First-principles data

* tetragonal rubidium manganese tantalum sulfide Rb₂MnTaS₄ (P4₂22): a test of r2SCAN+rVV10's magnetic order (no splitting calculated) HSE06-calculated average altermagnetic (AM) splitting of opposite-spin bands 0.000 eV
* rhombohedral In₃Na₃Te₂Se₄ (R3m): PBEsol B 38 GPa, rigidity modulus 20 GPa, Young's modulus of elasticity 50 GPa
* tetragonal Mg₅S₄F₂ (P4̄m2): PBE volume per atom 16 Å³/atom
* LaAgTiO4 (P4/nmm): HSE06 volume per atom 13 Å³/atom; vs measured: volume 13.31 Å³/atom (diffraction)
* cubic Tc-Mn-Ga compound TcMnGa₂ (Fm3̄m): r2SCAN volumetric mass density 8.69 g/cm³, ΔE vs. competing phases 66 meV/atom, cohesive energy (E_coh) 3.97 eV atom⁻¹, total density of states (TDOS) at EF 0.31 per eV per atom
* SrAu5 (P6/mmm): r2SCAN volume per atom 21 Å³/atom; vs measured: volume 21.10 Å³/atom (diffraction)
* Ti4Co3Cu (Im-3m): r2SCAN volume per atom 14 Å³/atom
* monoclinic scandium manganese silicide Sc₂MnSi₂ (C2/m): r2SCAN volumetric mass density 3.89 g/cm³, ΔE vs. competing phases 1 meV/atom, cohesive energy (E_coh) 4.88 eV atom⁻¹, total density of states (TDOS) at EF 0.31 per eV per atom
* triclinic Re₃CuTe₄Br₂ (P1̄): r2SCAN+rVV10 total magnetic moment per atom 0.0 μB per atom
* rhombohedral cobalt osmium fluoride CoOsF₆ (R3̄): r2SCAN+U theoretical min. direct gap 0.59 eV
* triclinic Cs-Tl-Pb-Sn compound Cs₆Tl₂Pb₃Sn₄ (P1), no spin: r2SCAN formation energy from the elements -0.3 eV atom⁻¹
* rhombohedral strontium bismuth telluride SrBi₂Te₄ (R3̄m): r2SCAN+rVV10 volume per atom 36 Å³/atom
* Cs2NaCrF5 (P4/mmm): r2SCAN volume per atom 19 Å³/atom
* orthorhombic vanadium nickel antimonide VNi₂Sb₃ (Cmcm): r2SCAN+rVV10 theoretical band gap 0.0 eV
* tetragonal lithium aluminum diselenide (I4̄2d): HSE06 volume per atom 23 Å³/atom
* tetragonal strontium germanide SrGe₃ (I4/mmm): r2SCAN formation energy from the elements -0.3 eV atom⁻¹
* tetragonal K₂CoC₂O₆ (I4̄2d): r2SCAN+rVV10 total magnetic moment per atom 0.0 μB per atom
* tetragonal uranium platinum carbide U₂PtC₂ (I4/mmm): r2SCAN largest atomic magnetic moment 1.32 Bohr magnetons, spontaneous magnetization 0.48 T, modulus of the electron spin polarization P(EF) 35 %, E(lowest non-FM order) − E(FM) 33 meV per magnetic atom
* orthorhombic manganese cobalt antimonide Mn₂CoSb (Cmcm): r2SCAN largest atomic magnetic moment 3.48 Bohr magnetons, spontaneous magnetization 1.70 T; vs measured: Mn2CoSb (F-43m): saturation moment per atom 0.98 μB (polycrystal, 5 K, SQUID)
* tetragonal Hf-Ga compound HfGa₄ (I4/mmm): PBE volume per atom 18 Å³/atom
* hexagonal La₃Sr₂Sb₃As (P6₃/mcm): r2SCAN formation energy from the elements -1.4 eV atom⁻¹
* LiGe2N3 (Cc): DD-RSH-CAM with spin-orbit coupling theoretical band gap 4.2 eV; vs measured: LiGe2N3 (Cmc21): band gap 4.16 eV
* triclinic OsSc₄BrCl₃ (P1̄): HSEsol formation energy from the elements -1.6 eV atom⁻¹
* monoclinic Ba-Zn-In compound Ba₂Zn₃In (Cm): r2SCAN total magnetic moment per atom 0.0 μB per atom